C3H12BN (R3m): theory against experiment

Lattice constant c. Calculations give 5.781 Å with rVV10. Experiment gives 5.892 Å (single crystal, 150 K, single-crystal X-ray diffraction).

Volume. Calculations give 7.571 Å³/atom with HSE06+D3(BJ), 7.412 Å³/atom with PET-OMAD-S+D3(BJ) (machine-learned potential), 7.618 Å³/atom with rVV10, 7.646 Å³/atom with r2SCAN+D3(BJ), 7.61 Å³/atom with r2SCAN+rVV10 and 7.402 Å³/atom with SCAN+rVV10. Experiment gives 8.25 Å³/atom (150 K, diffraction).

Lattice constant a. Calculations give 8.809 Å with rVV10. Experiment gives 9.079 Å (single crystal, 150 K, single-crystal X-ray diffraction).